Simulation summary

1. Nb3Ru4Mo (space group P4/mmm), on the lattice of Nb3W4Mo: optB88-vdW density of electronic states g(E) within roughly 0.2 eV on either side of the Fermi level 1.670 states/eV per atom
2. ordered In0.75Ga0.25As0.5P0.5 (space group Pmm2, #25): r²SCAN maximum phonon frequency at Γ (simulation cell) 334.0 cm^-1, energy of mixing ΔE_mix (reference states: In3GaP4 and In3GaAs4, both in space group Pmm2) 4.720 meV atom⁻¹
3. Mg2CdZnSeS3 (space group Pm): r²SCAN static εr 7.8
4. LaMgZn2Al2 (space group P-3m1, #164): MACE-MPA-0 (machine-learned potential) (remark: without LO-TO splitting) highest optical phonon frequency at Γ 242 cm^-1
5. GaAl5P6 (space group Pmm2, #25): r²SCAN aggregate shear-wave velocity VS 4.488 km s⁻¹, Debye temperature from elastic constants 542.8 K
6. Sc2TiZn (space group P4/mmm, #123): HSE density of electronic states g(E) within roughly 0.2 eV on either side of the Fermi level 0.560 states/eV per atom, Fermi velocity averaged over the Fermi surface 3.359 10⁵ m/s
7. BaLaCuS2Te (space group Cmcm, #63): PBEsol+D3 directionally averaged hole effective mass (harmonic mean) 0.525 m_0
8. Pt4AuCu (space group P4/mmm, #123): HSE12s density of electronic states g(E) within roughly 0.2 eV on either side of the Fermi level 0.733 states/eV per atom
9. ordered SnCdSe0.5Te1.5 (space group Pm, #6): DFT-LDA (remark: doubtful: it includes the strain energy of another functional's geometry) formation energy -0.24 eV/atom
10. Ca2IrH5 (space group I4mm, #107): HSE formation energy -0.71 eV/atom
11. CaGeF6 (space group R-3, #148): HSE calculated minimum direct band gap 8.836 eV, G_VRH 15.28 GPa, isotropic Young's modulus in the Voigt–Reuss–Hill (VRH) scheme 30.01 GPa, single-crystal elastic constant C11 29.12 GPa, single-crystal elastic constant C12 -12.89 GPa, single-crystal elastic constant C13 7.42 GPa
12. Sc2InN3 (space group P2/m): HSE calculated minimum direct band gap 1.904 eV
13. V6RhNi (space group Pm-3, #200): vdW-DF-cx volume per atom 12.9 Å3/atom
14. wurtzite indium(III) phosphide (space group P63mc, #186), [1-100] axis strained uniaxially by +0.75%: GGA-PBEsol calculated band gap 0.60 eV [measured: InP (P63mc): band gap 1.42 eV (nanostructure, 300 K, photoluminescence)]
15. Sc4Ir2Au (space group R-3m): r²SCAN calculated band gap 0.00 eV
16. LaTaN2O (space group Fmm2, #42): r²SCAN volume per atom 13.2 Å3/atom
17. CdI2-type silicon disulfide, (0001) in-plane biaxial strain of +3%: DFT-LDA calculated band gap 0.81 eV
18. Mg2PtRhCu4 (space group I4/mmm): r²SCAN (remark: without LO-TO splitting) highest optical phonon frequency at Γ 333 cm^-1
19. Mn3PdPt2Ni6 (space group C2/m): GGA-PBEsol density of electronic states g(E) within roughly 0.4 eV on either side of the Fermi level 1.071 states/eV per atom, spin polarization ratio near the Fermi energy 16.75 %, G_VRH 101.4 GPa, isotropic Young's modulus in the Voigt–Reuss–Hill (VRH) scheme 261.8 GPa, maximum phonon frequency at Γ (simulation cell) 280.0 cm^-1, maximum atom-resolved spin moment 3.332 Bohr magnetons
20. ZnPbBi2 (space group I-42d, #122), in the ZnSnBi2 lattice: GGA-PBEsol density of electronic states g(E) within roughly 0.2 eV on either side of the Fermi level 0.198 states/eV per atom
21. AuSbO4 (space group I-4): HSE mean NN distance 1.909 angstrom, c 4.809 angstrom, average Sb-site bond length (4 nearest neighbors) 1.896 angstrom
22. GaSb (gallium antimonide), (111) in-plane biaxial strain of +1.6%: HSE calculated band gap 0.52 eV [measured: unstrained GaSb (zincblende, F-43m): band gap 0.67 eV (300 K)]
23. Hf2ZrPd3Zn6 (space group Imm2, #44): PET-MAD-S 1.6 (machine-learned potential) K0 128 GPa
24. Al3NP2 (space group P-4m2, #115), [001] axis strained uniaxially by +1.5%: mTASK calculated band gap 1.28 eV